Calculated properties

Mg2SnHg3Se3Te3 (Cm), on the lattice of Mg2ZnHg3Se3Te3 / DFT (PBEsol) (remark: without LO-TO splitting) / highest optical phonon frequency at Γ: 306 cm-1
Cs3CuF6 (P-1, #2), at p = 4 GPa / r2SCAN meta-GGA (remark: without LO-TO splitting) / highest optical phonon frequency at Γ: 531 cm-1
SrVP2O8 (C2/m) / DFT (PBEsol) (remark: without LO-TO splitting) / highest optical phonon frequency at Γ: 1157 cm-1
HfCr2N (P4/nmm), on the lattice of HfV2N / DFT (PBEsol) (remark: without LO-TO splitting) / highest optical phonon frequency at Γ: 520 cm-1
chalcopyrite ZnSiSb2 / SevenNet-0+D3(BJ) (machine-learned potential) (remark: without LO-TO splitting) / highest optical phonon frequency at Γ: 322 cm-1
HfTi2SiO8 (Imm2, #44) / MACE-MPA-0 (machine-learned potential) (remark: without LO-TO splitting) / highest optical phonon frequency at Γ: 816 cm-1
Cs2PtF4Cl2 (I4/mmm, #139), under uniaxial strain of +2% in the [001] direction / r2SCAN meta-GGA (remark: without LO-TO splitting) / highest optical phonon frequency at Γ: 561 cm-1
ZrGaAl2 (I4/mmm, #139) / optB88-vdW (remark: without LO-TO splitting) / highest optical phonon frequency at Γ: 269 cm-1
Ta2Nb3Mn (R-3m, #166) / DFT (PBEsol) (remark: without LO-TO splitting) / highest optical phonon frequency at Γ: 365 cm-1
Ni2In3 (P-3m1, #164), +2% (11-20) biaxial strain / r2SCAN meta-GGA (remark: without LO-TO splitting) / highest optical phonon frequency at Γ: 199 cm-1
BaPt2Zn2 (I4/mmm, #139), at p = 1 GPa / r2SCAN meta-GGA (remark: without LO-TO splitting) / highest optical phonon frequency at Γ: 172 cm-1
TiIr (Cmmm, #65), -1.5% (001) biaxial strain / DFT (PBEsol) (remark: without LO-TO splitting) / highest optical phonon frequency at Γ: 320 cm-1
Ca2PtGaO6 (R-3, #148), at p = 12 GPa / r2SCAN meta-GGA (remark: without LO-TO splitting) / highest optical phonon frequency at Γ: 813 cm-1
Ti3Pt2CoAl3 (P-62m) / DFT (PBEsol) (remark: without LO-TO splitting) / highest optical phonon frequency at Γ: 365 cm-1
ordered CaHf0.5Zr0.5P2 (P2/m, #10) / r2SCAN meta-GGA (remark: without LO-TO splitting) / highest optical phonon frequency at Γ: 335 cm-1
ordered AlAs0.8Sb0.2 (Imm2, #44) / r2SCAN meta-GGA (remark: without LO-TO splitting) / highest optical phonon frequency at Γ: 368 cm-1
ordered SrSe0.8Te0.2 (Immm, #71), under uniaxial strain of +3.6% in the [001] direction / r2SCAN meta-GGA (remark: without LO-TO splitting) / highest optical phonon frequency at Γ: 172 cm-1
Ta3Nb3As3Sb2P (C2, #5), -1.5% (001) biaxial strain / DFT (PBEsol) (remark: without LO-TO splitting) / highest optical phonon frequency at Γ: 362 cm-1
normal spinel MgAl2O4 / DFT (PBEsol) (remark: without LO-TO splitting) / highest optical phonon frequency at Γ: 742 cm-1; vs experimental value: highest zone-centre phonon = 768 cm⁻¹ (cubic spinel, single crystal, confocal Raman)
YNi2GeP (I4mm, #107) / PET-OMat-S (machine-learned potential) (remark: without LO-TO splitting) / highest optical phonon frequency at Γ: 323 cm-1
In2S2Se (Immm, #71) / PET-MAD-S 1.6 (machine-learned potential) (remark: without LO-TO splitting) / highest optical phonon frequency at Γ: 317 cm-1
SnSiO4 (C2221) / DFT (PBEsol) (remark: without LO-TO splitting) / highest optical phonon frequency at Γ: 1035 cm-1
ZnPbSSe (P-6m2) / r2SCAN+rVV10 (remark: without LO-TO splitting) / highest optical phonon frequency at Γ: 248 cm-1
ZrRhBi (F-43m) / optB88-vdW (remark: without LO-TO splitting) / highest optical phonon frequency at Γ: 186 cm-1
CsK2CeCl6 (R3, #146) / r2SCAN meta-GGA (remark: without LO-TO splitting) / highest optical phonon frequency at Γ: 243 cm-1
MgZn2O3 (I4/mmm, #139) / DFT (PBEsol) (remark: without LO-TO splitting) / highest optical phonon frequency at Γ: 514 cm-1
CdZn4Se3Te2 (Imm2) / DFT (PBEsol) (remark: without LO-TO splitting) / highest optical phonon frequency at Γ: 218 cm-1
In2SnSe (I-42d, #122) / DFT (PBEsol) (remark: without LO-TO splitting) / highest optical phonon frequency at Γ: 190 cm-1
Pb2Hg3Te5 (I-4m2, #119), same cell size and shape as Cd2Hg3Te5 / SevenNet-l3i5 (machine-learned potential) (remark: without LO-TO splitting) / highest optical phonon frequency at Γ: 136 cm-1
R-Nb2O5 (C2/m), +5.4% shear strain between [010] and [001] / r2SCAN meta-GGA (remark: without LO-TO splitting) / highest optical phonon frequency at Γ: 826 cm-1; vs experimental value: unstrained Nb2O5 (N, C2/m): highest zone-centre phonon = 995 cm⁻¹ (298 K)
AgCuGa2Se4 (I-42m, #121) / PET-OMAD-S (machine-learned potential) (remark: without LO-TO splitting) / highest optical phonon frequency at Γ: 250 cm-1
CaHgSe2 (R-3m) / SevenNet-l3i5 (machine-learned potential) (remark: without LO-TO splitting) / highest optical phonon frequency at Γ: 161 cm-1